Measurements on LiGaGe (P63mc) find a volume of 17.07 Å³/atom (diffraction).
Task: estimate the PBE+D3(BJ) result for lithium gallium germanide (LiGaGe) (P6_3mc).
Answer: average volume per atom 17.0 Å³/atom

Task: estimate the DFT-LDA result for defect chalcopyrite HgGa2Te4 (I-4).
Answer: average volume per atom 30.1 Å³/atom

In experiments on TiN (Fm-3m), the volume is 9.49 Å³/atom (diffraction).
Q: What does GGA-PBE give for rock-salt TiN?
A: The average volume per atom is 9.6 Å³/atom.

Q: What does rigid-ion Morse (force field) give for MgZnO2 (P3m1) (+1.5% biaxial strain in the (0001) plane)?
A: The average volume per atom is 11.9 Å³/atom.